Calculated properties

Q: What does r²SCAN give for C54 titanium digermanide (-0.5% biaxial strain in the (001) plane)?
A: The lattice constant a is 5.020 Å, the lattice constant b is 8.582 Å, the lattice constant c is 8.752 Å, the density is 6.804 g/cm³, the mean distance to the nearest neighbour is 2.618 Å and the shortest distance from Ge to its first shell of neighbours is 2.618 Å.
Experiment gives TiGe2 (Fddd) a = 8.611, b = 5.031, c = 8.789 Å (powder XRD, on the paper's own axes). Experiment gives unstrained TiGe2 (TiSi2 type, Fddd) a density of 6.69 g/cm³ (X-ray).

Task: estimate the GGA-PBEsol result for Al1 Ga1 N2 (space group P3m1) (at 6 GPa).
Answer: lattice constant a 3.117 Å, lattice constant c 5.045 Å, density 4.880 g/cm³, mean distance to the nearest neighbour 1.891 Å, shortest distance from Al to its first shell of neighbours 1.880 Å and longest distance from Al to its first shell of neighbours 1.887 Å

Q: What does HSE give for Al3B2As5 (space group Imm2) (+3% biaxial strain in the (100) plane)?
A: The lattice constant a is 3.670 Å, the lattice constant b is 19.25 Å, the lattice constant c is 5.600 Å, the density is 4.006 g/cm³, the mean distance to the nearest neighbour is 2.244 Å and the shortest distance from As to its first shell of neighbours is 2.142 Å.

Q: What does r2SCAN+rVV10 give for rock-salt PbSe (space group Fm-3m)?
A: The lattice constant a is 6.140 Å, the density is 8.210 g/cm³, the mean distance to the nearest neighbour is 3.070 Å, the shortest distance from Pb to its first shell of neighbours is 3.070 Å and the longest distance from Pb to its first shell of neighbours is 3.070 Å.
When PbSe (Fm-3m) is measured, a = 6.127 Å (NaCl type, 300 K) and the density is 8.1 g/cm³ (300 K).

Task: estimate the r²SCAN result for As3 B4 Ga1 P1 Sb1 (space group P1).
Answer: lattice constant a 5.022 Å, lattice constant b 6.102 Å, lattice constant c 6.115 Å, density 5.213 g/cm³, mean distance to the nearest neighbour 2.089 Å and shortest distance from B to its first shell of neighbours 1.987 Å

Q: What does HSE give for Al1 Au1 S2 (space group P2/c)?
A: The lattice constant a is 6.956 Å, the lattice constant b is 3.549 Å, the lattice constant c is 6.151 Å, the density is 6.354 g/cm³, the mean distance to the nearest neighbour is 2.346 Å and the β of the conventional cell is 97.46 °.

Task: estimate the r²SCAN result for Ge2 Ru1 (space group C2/m).
Answer: lattice constant a 9.000 Å, lattice constant b 3.091 Å, lattice constant c 7.681 Å, density 8.759 g/cm³, mean distance to the nearest neighbour 2.490 Å and β of the conventional cell 119.0 °

Task: estimate the r²SCAN result for Mg1 O8 S2 Sr1 (space group R-3).
Answer: lattice constant a 4.794 Å, lattice constant c 21.25 Å, density 3.581 g/cm³ and mean distance to the nearest neighbour 1.638 Å